Computed values

| Compound | Symmetry | Method | Result | measured |
|---|---|---|---|---|
| delafossite AgInO2 | #166 | r2SCAN0 | length of lattice vector a 3.266 Å; cell parameter along the c axis 18.838 Å | a = 3.276, c = 18.875 Å (3-layer polytype, powder X-ray diffraction) |
| cubic V3Si | - | RPBE | length of lattice vector a 4.734 Å | a = 4.72 Å (A15) |
| phenakite-type Li2MoO4 | - | PBE+D3 | length of lattice vector a 14.311 Å; cell parameter along the c axis 9.553 Å | a = 14.338, c = 9.588 Å |
| α-Al2O3 | - | r2SCAN+rVV10 | length of lattice vector a 4.752 Å; cell parameter along the c axis 12.972 Å | a = 4.76, c = 12.99 Å (sapphire) |
| tetragonal scheelite BiVO4 | - | PBE+U | length of lattice vector a 5.171 Å; cell parameter along the c axis 11.770 Å | a = 5.147, c = 11.722 Å (tetragonal scheelite type) |
| EuIrGe3 | #107 | r2SCANh | length of lattice vector a 4.433 Å; cell parameter along the c axis 10.005 Å | a = 4.43, c = 10.041 Å (tetragonal BaNiSn3-type, powder XRD) |
| alpha-Ta5Si3 | - | vdW-DF-cx | length of lattice vector a 6.515 Å; cell parameter along the c axis 11.839 Å | a = 6.516, c = 11.873 Å (experimental value quoted from Jiang and Junru 1988) |
| CsLu7Se11 | Cmce | B3LYP | length of lattice vector a 16.323 Å; length of lattice vector b 14.149 Å; cell parameter along the c axis 19.911 Å | a = 15.849, b = 13.858, c = 19.509 Å (293 K, diffraction, on the paper's own axes) |
| CsSc(SeO3)2 | #62 | r2SCAN+D4 | length of lattice vector a 17.473 Å; length of lattice vector b 5.621 Å; cell parameter along the c axis 6.932 Å | a = 17.48, b = 5.604, c = 6.992 Å (298 K, diffraction, on the paper's own axes) |
| HfAu | P4/nmm | r2SCANh | length of lattice vector a 3.484 Å; cell parameter along the c axis 6.345 Å | a = 3.46 Å (TiCu type (B11)) |
| Th2Se5 | Pbcn | PBE | length of lattice vector a 8.017 Å; length of lattice vector b 10.770 Å; cell parameter along the c axis 8.024 Å | a = 7.922, b = 10.716, c = 7.938 Å (diffraction, on the paper's own axes) |
| natisite-type Li2TiGeO5 | - | r2SCAN | length of lattice vector a 6.603 Å; cell parameter along the c axis 4.432 Å | a = 6.611, c = 4.437 Å (X-ray powder diffraction) |
| B2 ScAu | - | r2SCAN+D4 | length of lattice vector a 3.372 Å | a = 3.369 Å (experimental lattice constant quoted from earlier work) |
| Li3N | #191 | vdW-DF-cx | length of lattice vector a 3.645 Å; cell parameter along the c axis 3.882 Å | a = 3.652, c = 3.87 Å (hexagonal alpha-Li3N, X-ray diffraction) |
| rock-salt LaSb | Fm-3m | r2SCAN+D4 | length of lattice vector a 6.542 Å | a = 6.501 Å |
| Heusler Ni2NbGa | #225 | r2SCAN+rVV10 | length of lattice vector a 5.916 Å | a = 5.958 Å (Cu2MnAl type) |
| AlB2-type YB2 | #191 | rVV10 | length of lattice vector a 3.299 Å; cell parameter along the c axis 3.886 Å | a = 3.3 Å (AlB2 type) |
| rocksalt UO | - | B3LYP | length of lattice vector a 5.028 Å | a = 4.92 Å (diffraction) |
| holmium orthoferrite (HoFeO3) | - | revPBE+D3 | length of lattice vector a 5.625 Å; length of lattice vector b 7.584 Å; cell parameter along the c axis 5.236 Å | a = 5.591, b = 7.602, c = 5.278 Å (orthorhombic perovskite, 300 K, Pnma setting, powder X-ray diffraction, on the paper's own axes) |
| Ag3PO4 | #218 | optB86b-vdW | length of lattice vector a 6.028 Å | a = 6.004 Å (diffraction structure determination) |
| In2Te3 | Imm2 | r2SCANh | length of lattice vector a 4.408 Å; length of lattice vector b 13.309 Å; cell parameter along the c axis 6.329 Å | - |
| zincblende HgSe | #216 | LDA | length of lattice vector a 6.063 Å | a = 6.07 Å (zinc blende, 300 K) |
| B2 CoAl | Pm-3m | RPBE | length of lattice vector a 2.874 Å | a = 2.857 Å (CsCl type) |
| CsCeCdSe3 | #63 | vdW-DF2 | length of lattice vector a 4.561 Å; length of lattice vector b 16.251 Å; cell parameter along the c axis 11.833 Å | a = 4.388, b = 15.758, c = 11.424 Å (153 K, diffraction, on the paper's own axes) |
| TmPt2 | Fd-3m | LAK | length of lattice vector a 7.670 Å | a = 7.556 Å (diffraction) |
| Li2In2SiSe6 | #9 | AM05 | length of lattice vector a 12.712 Å; length of lattice vector b 7.466 Å; cell parameter along the c axis 12.652 Å; angle β between lattice vectors a and c 109.74 degrees | a = 12.621, b = 7.379, c = 12.58 Å (single crystal, 296 K, single-crystal diffraction, on the paper's own axes) |
| pyrochlore KOs2O6 | - | BLYP | length of lattice vector a 10.284 Å | a = 10.101 Å (cubic beta-pyrochlore, X-ray diffraction) |
| Nb3Se5Cl7 | P21/m | r2SCAN+rVV10 | length of lattice vector a 7.620 Å; length of lattice vector b 12.661 Å; cell parameter along the c axis 8.093 Å; angle β between lattice vectors a and c 106.88 degrees | - |
| perovskite KMgF3 | - | rev-vdW-DF2 | length of lattice vector a 4.011 Å | a = 4.01 Å (perovskite, cubic or pseudocubic cell) |
| TlBiS2 | #166 | LAK | length of lattice vector a 4.210 Å; cell parameter along the c axis 22.797 Å | a = 4.104, c = 21.872 Å (295 K, diffraction) |
| Cr | Im-3m | SCAN | length of lattice vector a 2.925 Å | a = 2.885 Å (annealed, X-ray diffraction) |
| L12 LuPt3 | - | rev-vdW-DF2 | length of lattice vector a 4.059 Å | a = 4.027 Å (diffraction) |